Simulation summary

crystal  space group  system  measured  functional  remark  result
NaTlO2  R-3m  N substituting for O, 1 in 14  -  WC  doubtful: it includes the strain energy of another functional's geometry  substitution energy 4.31 eV
cubic diamond (C)  -  -  volume 5.67 Å³/atom (293 K, diffraction)  LDA  -  volume 5.5 Å³ per atom
In3Al2As5  R3m  -  -  HSE03  -  theoretical band gap 0.85 eV
ordered W0.5Mo0.5  Imma  -  -  PBEsol  -  density of states within about 0.2 eV of the Fermi level 0.525 states/eV per atom; mean Fermi velocity 7.529 10⁵ m/s
MnZnS2  P4/mmm  -  -  PBEsol  doubtful: it includes the strain energy of another functional's geometry  energy of mixing from MnS and ZnS in the Fm-3m structure -6.897 meV/atom
SbP  P21  -  -  PBE+D3(BJ)  -  highest zone-centre vibration of the computed cell 290.5 cm⁻¹
WMo3Se4Te4  P-6m2  -  -  r²SCAN+rVV10  doubtful: it includes the strain energy of another functional's geometry  formation energy -0.44 eV per atom
Li3Cl2I (110) surface  I4/mmm  13.7 Å film  -  PBEsol  -  theoretical smallest direct gap 4.863 eV
MoCrSi2  P21  -  -  PBEsol  -  formation energy -0.36 eV per atom
ordered NbSe1.5Te0.5  P3m1  -  -  PBE  doubtful: the average over energy may be far from the value at the Fermi level itself, and can even change the other way  density of states within about 0.4 eV of the Fermi level 0.731 states/eV per atom
Hf2Ti2AuZn  Cm  -  -  WC  doubtful: it includes the strain energy of another functional's geometry  energy of mixing from Hf4AuZn and Ti4AuZn in the C2/m structure 9.417 meV/atom
wurtzite GaN  P63mc  (10-10) surface, 11.2 Å film  electron affinity 4.06 eV ((10-10) face, scanning tunnelling spectroscopy in vacuum)  RPBE+D3  -  electron affinity 4.02 eV
pyrite-type PdSe2  -  -  -  r2SCAN  -  density of states within about 0.4 eV of the Fermi level 0.548 states/eV per atom
hexagonal diamond Sn (0001) surface  -  11.4 Å film, hydrogen-capped  -  PBEsol  -  distance between the film's outermost nuclei other than H 8.383 Å; shortest distance between two atoms other than H 2.803 Å
corundum-type In2O3 (0001) surface  -  4.8 Å film  In2O3 (Ia-3): ionisation energy 8.15 eV  PBEsol+D3  -  ionization potential 5.80 eV
MnFe2  P-3m1  -  -  SevenNet-l3i5 (machine-learned potential)  without LO-TO splitting  highest zone-center phonon frequency 244 cm⁻¹